First-principles data

Crystal	Space group	Case	Functional	Remark	Result	lab value
cubic VFe2Al	Fm-3m	-3% [001] uniaxial strain	PET-OMat-S (machine-learned potential)	without LO-TO splitting	maximum zone-center phonon frequency (no LO-TO splitting) 401 cm⁻¹	-
molybdenum(IV) telluride (MoTe2)	-	freestanding sheet, biaxial strain ε_∥ = +2.4%	r2SCAN	without LO-TO splitting	maximum zone-center phonon frequency (no LO-TO splitting) 287 cm⁻¹	-
tetragonal CdCu3S4	P4mm	-	PBEsol	-	density of electronic states g(E) within roughly 0.2 eV on either side of the Fermi level 0.341 states/eV per atom	-
monoclinic ZnCd2Hg3S3Te3	Cm	under biaxial strain of +0.5% in the (001) plane	PBE0	-	calculated electronic band gap 0.82 eV	-
trigonal PdWS3Se	P3m1	-	rev-vdW-DF2	-	mean atomic volume 19.1 Å³ per atom	-
chromium diselenide (CrSe2)	-	freestanding sheet, same cell size and shape as VSe2	PBE	-	WF 5.30 eV	-
orthorhombic Sc2InAl2N5	Immm	+3% [100] uniaxial strain	r2SCAN	-	CBM effective mass 0.70 m_0	-
Na4ZnPAs	R3m	-	r2SCAN	-	mean atomic volume 25.6 Å³ per atom	-
monoclinic Ga5P2As2Sb	Cm	under biaxial strain of -4.5% in the (001) plane	MACE-MPA-0 (machine-learned potential)	-	mean atomic volume 22.4 Å³ per atom	-
orthorhombic Ba2SrTi3O9	Cmmm	-0.75% [001] uniaxial strain	rigid-ion Morse (force field)	-	strain energy E_s 0.320 meV atom⁻¹; axial stress under uniaxial loading (tensile positive) -1.097 GPa	-
CdZn3Te4	Cm	-1.5% biaxial strain in the (001) plane	RPBE	-	CBM effective mass 0.08 m_0	-
monoclinic Cd3ZnTe4	Cm	under biaxial strain of +3% in the (001) plane	PET-OMAD-S (machine-learned potential)	-	strain energy E_s 9.803 meV atom⁻¹; average in-plane normal stress (+ tensile, − compressive) 1.570 GPa	-
orthorhombic YSc4GaN6	Cmmm	-	PET-MAD-S 1.6 (machine-learned potential)	without LO-TO splitting	maximum zone-center phonon frequency (no LO-TO splitting) 608 cm⁻¹	-
YNbO4	P2/c	-1% biaxial strain in the (010) plane	SevenNet-l3i5 (machine-learned potential)	-	mean atomic volume 12.5 Å³ per atom	unstrained YNbO4 (C2/c): volume = 12.22 Å³/atom (diffraction)
orthorhombic HfTi3Si8	C222	+2% (001) biaxial strain, out-of-plane dimension fixed	PBEsol	-	density of electronic states g(E) within roughly 0.4 eV on either side of the Fermi level 0.361 states/eV per atom; average in-plane normal stress (+ tensile, − compressive) 7.237 GPa	-
cubic HfTa2	Fd-3m	-	r2SCAN	-	mean atomic volume 19.8 Å³ per atom	-